Calculated properties

Calculations on ordered Pd2In0.5Ga0.5Al2 (C2/m, #12) (-1% uniaxial strain along [001]) with PBEsol yield a density of states within about 0.2 eV of the Fermi level of 0.255 states/eV per atom, an energy relative to the unstrained cell of 0.764 meV/atom and a uniaxial stress, positive in tension of -1.481 GPa.
When unstrained V2O5 (Pmmn) is measured, the optical gap is 2.31 eV (powder, diffuse reflectance). With r2SCAN, we obtain for V2O5 (C2/m, #12) (on the lattice of Nb2O5) a calculated band gap of 1.2 eV.
With SCAN+rVV10, we obtain for ordered KSi0.5Ge0.5H3 (Pm, #6) a hole mass (harmonic mean over directions) of 1.336 m_e.
With r2SCAN, we obtain for rutile NbO2 (P42/mnm) (at 2.5 GPa) a density of states within about 0.2 eV of the Fermi level of 0.446 states/eV per atom.
With G0W0+BSE, we obtain for LiCN (R3m, #160) a binding energy of the lowest direct exciton of 2.618 eV, an energy of the lowest bright exciton of 6.350 eV and a refractive index at 589 nm with excitons of 1.526.
Calculations on LiNbS3 (R3c, #161) with MACE-MPA-0 (machine-learned potential) yield a volume of 20 Å³/atom.
With r2SCAN+D3(BJ), we obtain for Ag2HfBr6 (P-31m, #162) a highest zone-centre vibration of the computed cell of 193.8 cm⁻¹.
With AK13, we obtain for SnSi5 (Imm2, #44) a hole mass (harmonic mean over directions) of 0.242 m_e.
Calculations on Mg2ScPd (F-43m, #216) with MACE-MPA-0 (machine-learned potential) yield a shear modulus (Hill average) of 23.30 GPa, a Young's modulus (Hill average) of 62.26 GPa, an elastic constant C11 of 77.67 GPa, an elastic constant C12 of 56.28 GPa, an elastic constant C44 of 38.95 GPa and a Poisson's ratio (Hill average) of 0.336.
Calculations on IrGaGe (F-43m, #216) with HSE06 yield a formation energy of -0.4 eV/atom.
With EAM (force field), we obtain for L12 Pt3Pd a volume of 15 Å³/atom.
With HSE06, we obtain for Sr2GeTe2F2 (P-4m2, #115) a formation energy of -2.2 eV/atom.
With r2SCAN, we obtain for FeCo2Sn4 (I4/mmm, #139) (remark: doubtful) a shear modulus (Hill average) of 20.56 GPa, a Young's modulus (Hill average) of 57.56 GPa, an elastic constant C11 of 159.1 GPa, an elastic constant C12 of 59.01 GPa, an elastic constant C13 of 65.54 GPa and an elastic constant C33 of 163.9 GPa.
With MACE-MPA-0 (machine-learned potential), we obtain for B2 IrAl (+2.25% biaxial strain in the (110) plane) a volume of 14 Å³/atom.
In experiments on BeSe (F-43m), the electronic permittivity is 6.1. Calculations on zinc-blende BeSe (F-43m) with PBEsol yield a mean electronic relative permittivity of 6.122, a long-wavelength refractive index (mean over directions) of 2.474 and a birefringence (extraordinary less ordinary index) of 0.000.
Calculations on LaAgPb (P6_3mc, #186) with HSE06 yield a density of states within about 0.2 eV of the Fermi level of 0.128 states/eV per atom.